First-principles data

MgCuO2 in P-6m2 was studied in AM05 (remark: without LO-TO splitting), where its highest-frequency Γ mode without LO–TO splitting equals 526 cm^-1.
sphalerite (ZnS) (+2% (111) biaxial strain) was studied in WC (remark: without LO-TO splitting), where its highest-frequency Γ mode without LO–TO splitting equals 277 cm^-1. In experiments on unstrained ZnS (F-43m), the highest zone-centre phonon is 277.5 cm⁻¹ (16 K, Raman scattering).
SnCd4SiO8 in P2/m was studied in MACE-MPA-0 (machine-learned potential) (remark: without LO-TO splitting), where its highest-frequency Γ mode without LO–TO splitting equals 722 cm^-1.
Within PBEsol, CdGePBi in R3m (remark: without LO-TO splitting) is found to have a highest-frequency Γ mode without LO–TO splitting of 386 cm^-1.
Within EAM (force field), CsCl-type FeCo (remark: without LO-TO splitting) is found to have a highest-frequency Γ mode without LO–TO splitting of 289 cm^-1.
GaAuLi2 in F-43m was studied in PBE (remark: without LO-TO splitting), where its highest-frequency Γ mode without LO–TO splitting equals 382 cm^-1.
AlSc4InN6 in C2/m was studied in PET-OMAD-S (machine-learned potential) (remark: without LO-TO splitting), where its highest-frequency Γ mode without LO–TO splitting equals 634 cm^-1.
Sn3CGe2 in P3m1 was studied in PBEsol (remark: without LO-TO splitting), where its highest-frequency Γ mode without LO–TO splitting equals 525 cm^-1.
Within MACE-MPA-0 (machine-learned potential), AuMgP in Pnma (remark: without LO-TO splitting) is found to have a highest-frequency Γ mode without LO–TO splitting of 287 cm^-1.
Within PET-OMAD-S+D3(BJ) (machine-learned potential), ZB InP (biaxially strained by +1% in the (001) plane, cell otherwise fixed) (remark: without LO-TO splitting) is found to have a highest-frequency Γ mode without LO–TO splitting of 299 cm^-1. Measurements on unstrained InP (zinc blende, F-43m) find a highest zone-centre phonon of 302 cm⁻¹ (confocal micro-Raman).
CdMgNF in P3m1 (pressure: 3 GPa) was studied in PBEsol (remark: without LO-TO splitting), where its highest-frequency Γ mode without LO–TO splitting equals 572 cm^-1.
ZnMnOS in P3m1 (under uniaxial strain of -1.5% in the [0001] direction) was studied in PBE (remark: without LO-TO splitting), where its highest-frequency Γ mode without LO–TO splitting equals 436 cm^-1.
Within PET-MAD-S 1.6 (machine-learned potential), W4Ti3 in Fmmm (remark: without LO-TO splitting) is found to have a highest-frequency Γ mode without LO–TO splitting of 213 cm^-1.
Cd2MgPb in P63/mmc was studied in MACE-MPA-0 (machine-learned potential) (remark: doubtful: it relaxed to a cell whose proportions differ from the given one's by over 8%; without LO-TO splitting), where its highest-frequency Γ mode without LO–TO splitting equals 179 cm^-1.
Ni2LuSi2 in I4/mmm (-2% (001) biaxial strain) was studied in r2SCAN (remark: without LO-TO splitting), where its highest-frequency Γ mode without LO–TO splitting equals 426 cm^-1.
SnSi3 in R3m was studied in GFN1-xTB (tight binding) (remark: without LO-TO splitting), where its highest-frequency Γ mode without LO–TO splitting equals 458 cm^-1.
SnSi4C5 in I-4m2 (-1.5% (001) biaxial strain) was studied in PBE (remark: without LO-TO splitting), where its highest-frequency Γ mode without LO–TO splitting equals 885 cm^-1.
Sn2CuAg5 in Pmm2 was studied in PET-OMat-S (machine-learned potential) (remark: without LO-TO splitting), where its highest-frequency Γ mode without LO–TO splitting equals 147 cm^-1.
Within EAM (force field), NiCu2Al in F-43m (at 1.5 GPa) (remark: without LO-TO splitting) is found to have a highest-frequency Γ mode without LO–TO splitting of 286 cm^-1.
Within GFN1-xTB (tight binding), SnSi7 in R3 (remark: without LO-TO splitting) is found to have a highest-frequency Γ mode without LO–TO splitting of 462 cm^-1.
rock-salt CdS in Fm-3m was studied in PBEsol (remark: doubtful; without LO-TO splitting), where its highest-frequency Γ mode without LO–TO splitting equals 143 cm^-1. In experiments on CdS (F-43m), the highest zone-centre phonon is 246 cm⁻¹ (film, 4.1 nm, 100 K, in situ resonant Raman).
Cd3HgS2Se2 in P3m1 (biaxially strained by +3% in the (0001) plane, cell otherwise fixed) was studied in SevenNet-l3i5+D3(BJ) (machine-learned potential) (remark: without LO-TO splitting), where its highest-frequency Γ mode without LO–TO splitting equals 256 cm^-1.
Al2AsP in P3m1 was studied in PET-OMat-S (machine-learned potential) (remark: without LO-TO splitting), where its highest-frequency Γ mode without LO–TO splitting equals 404 cm^-1.
HfSiO4 in I-4m2 (+1.5% biaxial strain in the (001) plane, other dimensions held) was studied in LDA (remark: without LO-TO splitting), where its highest-frequency Γ mode without LO–TO splitting equals 781 cm^-1. Experiment gives unstrained HfSiO4 (I41/amd) a highest zone-centre phonon of 1018 cm⁻¹ (Raman spectroscopy).
AlTi in P-6m2 was studied in PBEsol (remark: without LO-TO splitting), where its highest-frequency Γ mode without LO–TO splitting equals 345 cm^-1.
In3P2As in Imm2 was studied in PET-OMat-S (machine-learned potential) (remark: without LO-TO splitting), where its highest-frequency Γ mode without LO–TO splitting equals 309 cm^-1.
A two-dimensional structure of SnSeTe was studied in PET-OMat-S (machine-learned potential) (remark: without LO-TO splitting), where its highest-frequency Γ mode without LO–TO splitting equals 188 cm^-1.
Within r2SCAN, SnGeO4 in F-43m (remark: without LO-TO splitting) is found to have a highest-frequency Γ mode without LO–TO splitting of 1046 cm^-1.
Ga3Ti in Pm-3m was studied in r2SCAN (remark: without LO-TO splitting), where its highest-frequency Γ mode without LO–TO splitting equals 249 cm^-1.
Mo3Ti in Pm-3n was studied in MACE-MPA-0 (machine-learned potential) (remark: without LO-TO splitting), where its highest-frequency Γ mode without LO–TO splitting equals 205 cm^-1.
A sheet of YZrCl2 (+2.4% biaxial strain in its plane) was studied in PBE (remark: without LO-TO splitting), where its highest-frequency Γ mode without LO–TO splitting equals 281 cm^-1.
Ga2BAs3 in P3m1 (+1% (0001) biaxial strain) was studied in r2SCAN (remark: without LO-TO splitting), where its highest-frequency Γ mode without LO–TO splitting equals 642 cm^-1.